How well do first-principles methods describe V3CAs (Cmcm)?

Volume. Calculations give 11.71 Å³/atom with hybrid DFT (HSE06), 11.73 Å³/atom with DFT (PBEsol), 12.15 Å³/atom with DFT (PBE), 11.44 Å³/atom with N12, 11.98 Å³/atom with r²SCAN+SOC, 11.98 Å³/atom with DFT (r2SCAN), 11.73 Å³/atom with PET-OMAD-S (machine-learned potential) and 11.89 Å³/atom with r²SCAN+rVV10. In the lab it is 12.21 Å³/atom (diffraction).